GGA-PBE run on MoN (P63/mmc), +1% biaxial strain in the (0001) plane finished: unit-cell edge length a = 2.884 Å, c-axis length = 11.34 Å, calculated density = 8.946 g/cm³, mean nearest-neighbour distance = 2.171 Å, min. Mo–1NN distance = 2.156 Å, longest Mo–X distance (X = first-shell neighbor) = 2.217 Å [experimental value: unstrained MoN (hexagonal): density = 9.18 g/cm³ (theoretical (full) density)]
r²SCAN+D3(BJ) run on SnHfS4 (P-3m1), uniaxial [11-20] strain of +1.6% finished: unit-cell edge length a = 3.644 Å, c-axis length = 11.77 Å, calculated density = 5.173 g/cm³, mean nearest-neighbour distance = 2.544 Å, min. S–1NN distance = 2.534 Å, longest S–X distance (X = first-shell neighbor) = 2.577 Å
PBE+U run on CoFeCdF6 (C2/c) finished: unit-cell edge length a = 5.377 Å, cell length b = 9.473 Å, c-axis length = 9.605 Å, cell angle beta (conventional cell) = 90.30 deg
GGA-PBEsol run on FeMn (Pm-3m) finished: unit-cell edge length a = 2.772 Å, calculated density = 8.636 g/cm³, mean nearest-neighbour distance = 2.401 Å, min. Fe–1NN distance = 2.401 Å, longest Fe–X distance (X = first-shell neighbor) = 2.401 Å
GGA-PBEsol run on GaInO3 (R3c), uniaxial [0001] strain of +1.5% finished: unit-cell edge length a = 5.245 Å, c-axis length = 14.01 Å, calculated density = 6.944 g/cm³, mean nearest-neighbour distance = 1.980 Å, min. Ga–1NN distance = 1.946 Å, longest Ga–X distance (X = first-shell neighbor) = 2.113 Å
GGA-PBEsol run on NbBi2LiO6 (Pm) finished: unit-cell edge length a = 5.387 Å, cell length b = 3.739 Å, c-axis length = 8.043 Å, calculated density = 6.348 g/cm³, mean nearest-neighbour distance = 2.017 Å, cell angle beta (conventional cell) = 97.64 deg
GGA-PBEsol run on AlGa3As4 (Cm), biaxial ε_∥ = -1%, (001) plane finished: unit-cell edge length a = 13.15 Å, cell length b = 3.967 Å, c-axis length = 6.977 Å, calculated density = 4.960 g/cm³, mean nearest-neighbour distance = 2.438 Å, min. Ga–1NN distance = 2.436 Å
GGA-PBEsol run on InGaAsSb (Pmm2), -1.5% uniaxial strain along [010] finished: unit-cell edge length a = 4.288 Å, cell length b = 4.265 Å, c-axis length = 6.165 Å, calculated density = 5.614 g/cm³, mean nearest-neighbour distance = 2.576 Å, min. In–1NN distance = 2.635 Å
r²SCAN run on Sc5YN6 (P-3m1) finished: unit-cell edge length a = 3.236 Å, c-axis length = 15.86 Å, calculated density = 4.592 g/cm³, mean nearest-neighbour distance = 2.281 Å
PBE+D3(BJ) run on gray selenium (Se), biaxial ε_∥ = -1%, (11-20) plane finished: unit-cell edge length a = 4.040 Å, c-axis length = 5.084 Å, calculated density = 5.418 g/cm³, mean nearest-neighbour distance = 2.441 Å, min. Se–1NN distance = 2.441 Å, longest Se–X distance (X = first-shell neighbor) = 2.446 Å [experimental value: unstrained Se (gray (metallic), hexagonal, P3121): density = 4.81 g/cm³ (293 K); unstrained Se (hexagonal, P3121): a = 4.36 Å (298 K)]
rev-vdW-DF2 run on SnCdS2 (P4mm) finished: unit-cell edge length a = 5.030 Å, c-axis length = 3.855 Å, calculated density = 5.026 g/cm³, mean nearest-neighbour distance = 2.645 Å, min. Cd–1NN distance = 2.586 Å, longest Cd–X distance (X = first-shell neighbor) = 2.586 Å
r²SCAN run on ZrPbO3 (Amm2), uniaxial [010] strain of -1% finished: unit-cell edge length a = 4.149 Å, cell length b = 5.837 Å, c-axis length = 6.046 Å, calculated density = 7.858 g/cm³, mean nearest-neighbour distance = 2.101 Å, min. Pb–1NN distance = 2.360 Å [experimental value: ZrPbO3 (Amm2): a = 4.134, b = 5.89, c = 5.897 Å (diffraction, on the paper's own axes); unstrained ZrPbO3 (Pbam): density = 8.3 g/cm³]
r²SCAN run on Ni4GeSn (P-6m2), at 7.5 GPa finished: unit-cell edge length a = 4.079 Å, c-axis length = 5.056 Å, calculated density = 9.713 g/cm³, mean nearest-neighbour distance = 2.389 Å, min. Ni–1NN distance = 2.355 Å, longest Ni–X distance (X = first-shell neighbor) = 2.690 Å
GGA-PBEsol run on NbTaPdS6, sheet finished: unit-cell edge length a = 3.229 Å, cell length b = 17.99 Å, mean nearest-neighbour distance = 2.393 Å, vertical height h between the lowest and highest atoms = 3.661 Å, min. Nb–1NN distance = 2.462 Å, longest Nb–X distance (X = first-shell neighbor) = 2.590 Å
GGA-PBE run on hollandite-type Ir4KO8 (I4/m), uniaxial [001] strain of +1% finished: unit-cell edge length a = 10.05 Å, c-axis length = 3.245 Å, calculated density = 9.487 g/cm³, mean nearest-neighbour distance = 2.078 Å, min. Ir–1NN distance = 1.971 Å, longest Ir–X distance (X = first-shell neighbor) = 2.087 Å [experimental value: unstrained Ir4KO8 (I4/m): a = 10.049, c = 3.15 Å (110 K, diffraction)]
GGA-PBEsol run on Y3TaO7 (C2221), +1% uniaxial strain along [010] finished: unit-cell edge length a = 7.445 Å, cell length b = 10.54 Å, c-axis length = 7.379 Å, calculated density = 6.418 g/cm³, mean nearest-neighbour distance = 2.091 Å, min. Ta–1NN distance = 1.931 Å [experimental value: Y3TaO7 (C2221): a = 7.424, b = 10.476, c = 7.452 Å (diffraction, on the paper's own axes)]
GGA-PBE run on Co4NdB4 (P42/n) finished: unit-cell edge length a = 7.055 Å, c-axis length = 3.795 Å [experimental value: a = 7.06 Å (298 K)]
DFT-LDA run on AlLaSi (I41md), biaxial ε_∥ = -1.2%, (001) plane finished: unit-cell edge length a = 4.193 Å, c-axis length = 14.65 Å, calculated density = 5.003 g/cm³, mean nearest-neighbour distance = 2.682 Å, min. La–1NN distance = 3.198 Å, longest La–X distance (X = first-shell neighbor) = 3.235 Å [experimental value: unstrained AlLaSi (I41md): a = 4.306, c = 14.664 Å (single crystal, 150 K, single-crystal X-ray diffraction)]
GGA-PBEsol run on Sr2Hg4TlIn (R-3m) finished: unit-cell edge length a = 5.283 Å, c-axis length = 25.95 Å, calculated density = 10.30 g/cm³, mean nearest-neighbour distance = 3.215 Å
GGA-PBE run on Co5NaO3F5 (Cm), uniaxial [010] strain of +3% (remark: not the ground state) finished: unit-cell edge length a = 10.66 Å, cell length b = 6.173 Å, c-axis length = 6.149 Å, calculated density = 4.586 g/cm³, mean nearest-neighbour distance = 1.974 Å, min. O–1NN distance = 1.872 Å
GGA-PBE run on CsO (Immm) finished: unit-cell edge length a = 4.397 Å, cell length b = 6.573 Å, c-axis length = 7.648 Å, calculated density = 4.474 g/cm³, mean nearest-neighbour distance = 2.249 Å, min. Cs–1NN distance = 2.979 Å [experimental value: a = 4.322 Å (experimental cell quoted beside DFT, on the paper's own axes), density = 4.74 g/cm³ (powder, X-ray density)]
PBE+U run on V3CrO6 (C2) finished: unit-cell edge length a = 9.824 Å, cell length b = 5.117 Å, c-axis length = 8.851 Å, cell angle beta (conventional cell) = 107.4 deg
GGA-PBEsol run on geikielite (TiMgO3) finished: unit-cell edge length a = 5.050 Å, c-axis length = 13.85 Å, calculated density = 3.913 g/cm³, mean nearest-neighbour distance = 1.901 Å, min. Mg–1NN distance = 2.046 Å, longest Mg–X distance (X = first-shell neighbor) = 2.151 Å [experimental value: a = 5.054, c = 13.905 Å (geikielite, powder, 298 K, after cooling from 890 C, X-ray diffraction), density = 4 g/cm³]
GGA-PBEsol run on TiGeSi2N4O2 (P1), uniaxial [010] strain of +2% finished: unit-cell edge length a = 5.052 Å, cell length b = 5.600 Å, c-axis length = 5.482 Å, calculated density = 3.205 g/cm³, mean nearest-neighbour distance = 1.714 Å, min. Ti–1NN distance = 1.820 Å